[HSEsol] rock-salt SrTe (Fm-3m), (110) surface, 11.7 Å film: electron affinity χ = 2.49 eV [observed: SrTe (Fm-3m): electron affinity = 2.4 eV (temperature dependence of conductivity and thermionic emission)]